Calculated properties

CsVO3 in Pbcm; vdW-DF2; calculated band gap: 2.86 eV [lab value: optical gap 3.37 eV (powder, indirect transition, Tauc plot)]
Pb2MnO4 in P-421c; MS2; calculated band gap: 1.84 eV
LiOH in P4/nmm; BLYP; calculated band gap: 3.86 eV
BaFe2Se3 in Pnma; PBEsol; calculated band gap: 0.00 eV [lab value: band gap 0.25 eV (single crystal, 300 K, optical conductivity onset from reflectivity)]
monoclinic Li2ZrO3; vdW-DF2; calculated band gap: 3.91 eV [lab value: smallest direct gap 5.5 eV (powder, UV-vis diffuse reflectance)]
EuCdGeSe4 in Ama2; r²SCANh; calculated band gap: 1.10 eV [lab value: band gap 2.25 eV (orthorhombic)]
TlSe-type TlInSe2; vdW-DF2; calculated band gap: 0.93 eV [lab value: band gap 1.2 eV (indirect)]
Tl3VS4 in I-43m, using the r2SCAN-rVV10 relaxed structure; HSE06 with spin-orbit coupling; calculated band gap: 2.59 eV [lab value: optical gap 1.8 eV (optical transmittance edge)]